Task: estimate the DFT (r2SCAN) result for ScPdZn (Cmcm, No. 63).
Answer: density 7.04 g/cm^3, E_compound − E_competing phases -42 meV per atom, E_coh per atom 3.94 eV per atom and density of states at the Fermi energy 0.53 per eV per atom

Task: estimate the DFT (r2SCAN) result for Ta54Be (P4/mmm, No. 123) (nonmagnetic calculation).
Answer: formation enthalpy 0.04 eV per atom

Q: What does DFT (r2SCAN) give for Ca3Au4 (R-3, No. 148)?
A: The lowest E_f (antisite pair) is 1.25 eV.

Task: estimate the r2SCAN+rVV10 result for nadorite (PbSbO2Cl).
Answer: calculated E_gap 2.29 eV

Task: estimate the G0W0@r2SCAN, before the exciton result for SrBi2O6 (P-31m, No. 162).
Answer: calculated QP gap E_g (G₀W₀, no e–h interaction) 3.31 eV

Q: What does DFT (r2SCAN) give for Fe3Zn4 (I4/mmm, No. 139)?
A: The volume is 13.0 Å³/atom.

Task: estimate the DFT (r2SCAN) result for Sc5Ti3N8 (R-3m, No. 166).
Answer: total magnetic moment per atom 0.00 μB/atom

Q: What does r2SCANh give for ordered inverse spinel Zn2TiO4?
A: The volume is 10.7 Å³/atom.
In experiments on it, the volume is 10.81 Å³/atom (diffraction).

Q: What does DD-r2SCANH with spin-orbit coupling give for MgSn(BO3)2 (R-3, No. 148)?
A: The calculated E_gap is 7.70 eV.

Task: estimate the r2SCAN+rVV10 result for Mg3CdS4 (P-4m2, No. 115).
Answer: bulk modulus B 61 GPa

Task: estimate the DFT (r2SCAN) result for Pd4Cu5Al (P4/mmm, No. 123).
Answer: bulk modulus B 172 GPa

Task: estimate the hybrid DFT (HSE06) result for Sc3MoN4 (Pm-3m, No. 221).
Answer: volume 10.9 Å³/atom